hcp cobalt, [11̄00] axis strained uniaxially by -2.4% / MEAM (force field) / atomic volume 11 Å^3/atom; vs experimental value: unstrained Co (P63/mmc): volume 11.08 Å³/atom (diffraction)
Pb₂SnTiO₆ [Fm3̄m, No. 225] / r2SCAN+rVV10 / direction-averaged hole mass m_h (harmonic mean) 0.554 m₀
C6H15Cl3CuN2O [Pna21], at 1.5 GPa / HSE06+D3(BJ) / largest local spin magnetic moment μ_spin 0.688 μB
Mn₃B₄ [Immm, No. 71], under biaxial strain of -2.4% in the (100) plane, other dimensions fixed / r2SCAN-L / density of states within about 0.2 eV of the Fermi energy 0.536 states/eV per atom / spin polarization around the Fermi energy 15.98 % / largest local spin magnetic moment μ_spin 1.864 μB; vs experimental value: unstrained Mn3B4 (Immm): ordered moment 0.44 μB (powder, for Mn, Mn at 4(g) site, neutron diffraction)
NaLa₂TlSe₃S [P1, No. 1] / DFT (PBEsol) / heat of formation -1.6 eV/atom
NbRu₂Al₃ [P4/mmm, No. 123] / PET-OMat-S (machine-learned potential) / bulk modulus K 172 GPa
SrCu₄Sn₂ [I4/mcm, No. 140], biaxial ε_∥ = +1.2%, (001) plane / HSE12s (remark: doubtful) / energy difference ΔE with respect to the unstrained lattice 2.369 meV/atom
Sn₃NO₄F₃ [R3, No. 146] / DSH / calculated band gap 4.3 eV